With r²SCAN, we obtain for Cr4Si (space group R-3m) a cell volume per atom of 11.8 Å³/atom. With r2SCAN+U+rVV10, we obtain for Nb2VO7 (space group Cm, no. 8) a cell volume per atom of 13.2 Å³/atom. With r2SCAN+rVV10, we obtain for molybdenum pentoxide (space group P21/c, no. 14) a cell volume per atom of 11.6 Å³/atom. Calculations on PtSnO (space group P-1) with r2SCAN+rVV10 yield a cell volume per atom of 15.1 Å³/atom. With r²SCAN, we obtain for Ti15Mn8Co8Ga (space group R3m, no. 160) a cell volume per atom of 13.1 Å³/atom. With r2SCAN+rVV10, we obtain for La2W2O9 (space group P-1, no. 2) a cell volume per atom of 13.3 Å³/atom. As measured, La2W2O9 (P-1) has a volume of 13.37 Å³/atom (293 K, diffraction). With r2SCAN+rVV10, we obtain for LiInS (space group P4/nmm, no. 129) a cell volume per atom of 20.7 Å³/atom. Calculations on AuAlSi2 (space group Imm2, no. 44) with r²SCAN yield a cell volume per atom of 19.9 Å³/atom. Calculations on Mg5Mn3O8 (space group R-3m, no. 166) with r2SCAN+U yield a cell volume per atom of 9.9 Å³/atom. With r2SCAN+rVV10, we obtain for Co2GeTe5 (space group P21/c, no. 14) a cell volume per atom of 22.2 Å³/atom. With r²SCAN, we obtain for Cs12Ag2S5 (space group I4/mmm, no. 139) a cell volume per atom of 44.7 Å³/atom. With r²SCAN, we obtain for RbEuS2 (space group R-3m, no. 166) a cell volume per atom of 29.1 Å³/atom. Experimentally, RbEuS2 (R-3m) has a volume of 28.12 Å³/atom (293 K, diffraction).